DFT results

Compound & Space group & System & lab value & Theory & Remark & Result \\
\hline
ZnBeGe$_{2}$N$_{4}$ & I$\bar{4}$, No. 82 & tin at the germanium position (site 2 of 2), 1 in 10 & - & DFT-HSE06 & - & theoretical widest DOS gap near the Fermi level E$_{F}$ 3.587 eV; theoretical energy gap between occupied and unoccupied states 3.587 eV \\
FeLa$_{2}$LiO$_{6}$ & R$\bar{3}$, No. 148 & palladium at the iron position, 1 in 4 & - & DFT-HSE06 & not the ground state & theoretical widest DOS gap near the Fermi level E$_{F}$ 1.810 eV; theoretical energy gap between occupied and unoccupied states 0.689 eV; net magnetic moment of the simulation cell (spin only) 10 Bohr magnetons; largest atomic spin magnetic moment 2.713 Bohr magnetons \\
ReW$_{2}$NbSe$_{8}$ & Imm2, No. 44 & neutral antisite tungsten on the selenium sublattice (site 1 of 4), 24-atom cell & - & DFT-HSE06 & - & theoretical widest DOS gap near the Fermi level E$_{F}$ 0.661 eV \\
ordered Ge$_{0.4375}$Si$_{0.5625}$ & Cm, No. 8 & - & - & DFT-HSE06 & - & theoretical widest DOS gap near the Fermi level E$_{F}$ 1.025 eV; theoretical energy gap between occupied and unoccupied states 1.025 eV \\
LiNbO3-type magnesium titanate & - & cadmium at the titanium position, 1 in 8 & undoped MgTiO3 (geikielite, R-3): band gap 3.7 eV & evGW0@r2SCAN & - & theoretical widest DOS gap near the Fermi level E$_{F}$ 3.790 eV; theoretical energy gap between occupied and unoccupied states 1.848 eV \\
Ba$_{3}$SiO$_{5}$ (tribarium silicate) & P$\bar{4}$3m, No. 215 & neutral helium interstitial, 36-atom cell & - & GW (G0W0 from HSE06) & doubtful: the cells may differ in a second way, such as a distortion that only some of them made, so their differences needn't come from the stated change & theoretical widest DOS gap near the Fermi level E$_{F}$ 5.082 eV; theoretical energy gap between occupied and unoccupied states 5.082 eV \\
Sc$_{2}$GeSe$_{4}$ & R3m, No. 160 & - & - & HSE06+D3(BJ) & - & theoretical widest DOS gap near the Fermi level E$_{F}$ 0.390 eV; theoretical energy gap between occupied and unoccupied states 0.390 eV \\
Sn$_{2}$Pb$_{2}$S$_{3}$Te & P$\bar{1}$, No. 2 & neutral vacant tin site, 32-atom cell & - & BEEF-vdW & - & theoretical widest DOS gap near the Fermi level E$_{F}$ 0.400 eV; theoretical energy gap between occupied and unoccupied states 0.046 eV \\
Pb$_{5}$Ge$_{3}$O$_{11}$ (lead germanate) & P3, No. 143 & bismuth at the lead position (site 7 of 9), 1 in 15 & undoped Pb5Ge3O11 (P3): band gap 3.2 eV (single crystal, approximate) & DD-r2SCANH & - & theoretical widest DOS gap near the Fermi level E$_{F}$ 2.824 eV; largest atomic spin magnetic moment 0.044 Bohr magnetons \\
ZnCdGeO$_{4}$ & Cm, No. 8 & neutral fluorine interstitial, 28-atom cell & - & r2SCAN+rVV10 & - & theoretical widest DOS gap near the Fermi level E$_{F}$ 1.406 eV; theoretical energy gap between occupied and unoccupied states 0.021 eV \\
CoTiSr$_{4}$O$_{8}$ & Cmmm, No. 65 & - & - & SOGGA & doubtful & theoretical widest DOS gap near the Fermi level E$_{F}$ 0.337 eV \\
Al$_{2}$InScN$_{4}$ & P3m1, No. 156 & - & - & HSEsol & - & theoretical widest DOS gap near the Fermi level E$_{F}$ 2.804 eV; theoretical energy gap between occupied and unoccupied states 2.804 eV \\
Au$_{2}$RbPSe$_{4}$ & I222, No. 23 & germanium at the phosphorus position, 1 in 4 & - & DFT-HSE06 & - & theoretical widest DOS gap near the Fermi level E$_{F}$ 1.819 eV; theoretical energy gap between occupied and unoccupied states 0.000 eV \\
tetragonal perovskite strontium hafnate & - & indium at the strontium position, 1 in 8 & undoped SrHfO3 (cubic perovskite, Pm-3m): band gap 6.1 eV & DFT-HSE06 & - & theoretical widest DOS gap near the Fermi level E$_{F}$ 2.151 eV; theoretical energy gap between occupied and unoccupied states 1.215 eV; net magnetic moment of the simulation cell (spin only) 1 Bohr magnetons; largest atomic spin magnetic moment 0.326 Bohr magnetons \\
MgZn2O3 & Amm2 & Al substituting for Zn (site 3 of 4), 1 in 8 & MgZn2O3 (alloy, P63mc): band gap 3.99 eV (film, optical transmission) & DFT-r2SCAN & - & theoretical widest DOS gap near the Fermi level E$_{F}$ 1.728 eV; theoretical energy gap between occupied and unoccupied states 0.000 eV \\
SnHfPb$_{2}$O$_{6}$ & R3, No. 146 & aluminum at the lead position (site 1 of 2), 1 in 6 & - & DFT-HSE06 & - & theoretical widest DOS gap near the Fermi level E$_{F}$ 1.207 eV; theoretical energy gap between occupied and unoccupied states 1.089 eV; net magnetic moment of the simulation cell (spin only) 1 Bohr magnetons; largest atomic spin magnetic moment 0.343 Bohr magnetons \\